First-principles data

Ca₂Pt₂Ge (Fdd2), (100)-oriented surface, slab thickness = 9.7 Å / DFT-PBEsol / density of states within about 0.2 eV of the Fermi level 0.575 states/eV per atom
Hf₂Nb₂CN₃ (P2/m) / DFT-HSE06 / density of states within about 0.2 eV of the Fermi level 0.322 states/eV per atom
WRhPtNi (I4̄m2) / DFT-PBEsol / density of states within about 0.4 eV of the Fermi level 0.744 states/eV per atom
MgScPt (P31m), palladium substitutional on platinum (PdPt) (next to 6 Mg and 3 Sc), 1 out of 18 / HISS / density of states within about 0.4 eV of the Fermi level 0.529 states/eV per atom
vysotskite (palladium(II) sulfide) / DFT-r2SCAN / formation energy -0.48 eV per atom; vs measured: formation enthalpy = -75 kJ/mol
MoNiSi (Pnma), (100)-oriented surface, slab thickness = 8.9 Å / MVS / calculated band gap 0.00 eV
Ti4AlSnC2 (P-6m2), (11-20) surface, 6.2 Å film / DFT-r2SCAN / work function 3.54 eV
alpha-quartz GeO2 (P3121), (10-11) surface, 6.9 Å film / DFT-HSE06 / surface energy 1.29 J/m²
Ti3RhCo8 (P2/m) / DFT-r2SCAN (remark: doubtful) / elastic Debye temperature 362.3 K
gallium(II) sulfide (GaS) (R3̄m), titanium substitutional on gallium (TiGa), doped with 12.5% titanium / rVV10 / calculated widest gap near the Fermi level 0.587 eV / calculated gap between filled and empty levels 0.000 eV; vs measured: GaS (3-layer polytype, R-3m): band gap = 2.55 eV (film, room-temperature photoluminescence)
Ca₃Sb₂S₄Te₂ (R3̄m), arsenic substitutional on sulfur (AsS) (next to 3 Ca and 3 Sb), 1 out of 16 / rVV10 / substitution energy 2.16 eV
KLuW2O8 (C2/c) / r2SCAN+D3(BJ)-ATM / calculated widest gap near the Fermi level 4.003 eV / calculated gap between filled and empty levels 4.003 eV
sodium nickelate (NaNiO₂) (Pmmn), (010)-oriented surface, slab thickness = 9.0 Å / optB88-vdW / electron affinity 3.86 eV
SrGeTeO₆ (P312) / DFT-HSE06 / calculated smallest direct gap 5.416 eV
Ba2SrCaTi4O12 (I4mm) / SevenNet-0 (machine-learned potential) / highest zone-centre vibration of the computed cell 804.1 cm⁻¹
MnPtNi2N (P4/mmm), Cr substituting for Mn, 1 in 8 / r2SCAN+rVV10 / substitution energy 0.53 eV
La₄GaSb (C2/c), (100)-oriented surface, slab thickness = 4.1 Å / DFT-HSE06 / density of states within about 0.2 eV of the Fermi level 1.224 states/eV per atom
TiWNi₂Si₂ (P2₁/m), (010)-oriented surface, slab thickness = 7.2 Å / DFT-HSE06 / calculated band gap 0.00 eV
CsLi₂YBr₆ (P1), neutral bromine vacancy (VBr) (site 6 of 6), 30 atoms/cell / DFT-r2SCAN / net spin moment of the cell 1 μB / largest spin moment on one atom 0.171 μB
MnGa2S2Se2 (P1), neutral S interstitial, 35-atom cell / DFT-r2SCAN / net spin moment of the cell 25 μB / largest spin moment on one atom 4.406 μB
Ge3Sb2SeTe5 (Cm), neutral Ge vacancy (site 1 of 3), 33-atom cell / r2SCAN+rVV10 / mean outward shift of the defect site's first shell of neighbours 0.011 Å / largest shift of a host atom 0.133 Å
Hg₆ZnCdTe₈ (P1) / DFT (LDA) / energy of mixing from Hg3ZnTe4 and Hg3CdTe4 in the Pc structure 0.315 meV/atom
TaMn₄Rh (F4̄3m), vanadium substitutional on manganese, 1 out of 16 / SevenNet-0 (machine-learned potential) / substitution energy -0.14 eV
zinc silicate-II / DD-PBE0 / onset of strong absorption (10 per μm) 6.717 eV / reflectance at 589 nm 6.133 % / refractive index at 589 nm 1.658 / extinction coefficient at 589 nm 0.000 / refractive index at 193 nm 1.884 / extinction coefficient at 193 nm 0.124; vs measured: Zn2SiO4 (willemite): refractive index = 1.691 (natural mineral)
Ta2Co3Au2 (R-3m), neutral Au vacancy, 28-atom cell / PBEsol+DMFT / largest lasting moment of a d shell in the paramagnet 0.621 μB / largest instantaneous moment of a d shell 1.539 μB
CoPdNi₂ (P6̄m2) / DFT-PBEsol / formation energy 0.07 eV per atom
SrLaIr₂Ge₄ (Amm2), (010)-oriented surface, slab thickness = 4.4 Å / DFT-HSE06 / calculated band gap 0.00 eV
TiVC₂ (P6₃/mmc), (112̄0)-oriented surface, slab thickness = 7.4 Å / DFT-HSE06 / spin polarisation near the Fermi level 64.57 % / largest spin moment on one atom 1.210 μB
Y₄BiAs₂Se (P2/m), lutetium substitutional on yttrium (LuY) (next to 3 As, 2 Bi and 1 Se), 1 out of 16 / rev-vdW-DF2 (remark: doubtful: it includes the strain energy of another functional's geometry) / substitution energy 0.39 eV
ordered Sr₀.₈Ca₀.₂S (I4/mmm), neutral hydrogen at an interstitial site (Hᵢ), 30 atoms/cell / optPBE-vdW (remark: doubtful: differences from other cells or methods may come from unequal k-meshes, smearings or other settings) / largest spin moment on one atom 0.208 μB
Nb₄ZnSi (P4/mcc), (101)-oriented surface, slab thickness = 3.9 Å / DFT-r2SCAN / work function 4.10 eV
CoPd₄Al₅ (P4/mmm), (101)-oriented surface, slab thickness = 8.7 Å / DFT-PBEsol / work function 4.22 eV